t-ZrO₂ (uniaxially strained by -1.5% along [001]) was studied in PET-OMat-S (machine-learned potential), where its average volume per atom equals 11 A^3/atom. Experiment gives unstrained ZrO2 (P42/nmc) a volume of 11.16 Å³/atom (diffraction).
Within LDA, NbW₃Se₈ [No. 187] is found to have an average volume per atom of 20 A^3/atom.
Within PET-OMat-S (machine-learned potential), Ta3NiSi4 [Pm] is found to have an average volume per atom of 15 A^3/atom.
PbScO₃ [No. 221] was studied in GGA-PBEsol, where its average volume per atom equals 14 A^3/atom.
YSb [No. 194] was studied in r²SCAN, where its average volume per atom equals 31 A^3/atom. As measured, YSb (Fm-3m) has a volume of 29.28 Å³/atom (diffraction).
Within PET-OMAD-S+D3(BJ) (machine-learned potential), Ga₂TeSe [No. 187] is found to have an average volume per atom of 25 A^3/atom.
ZrIr [Pm-3m] was studied in BLYP, where its average volume per atom equals 19 A^3/atom. Measurements on it find a volume of 18.26 Å³/atom (diffraction).
Ga₂SiO₅ [No. 58] ((010) in-plane biaxial strain of +0.5%) was studied in GGA-PBE, where its average volume per atom equals 12 A^3/atom.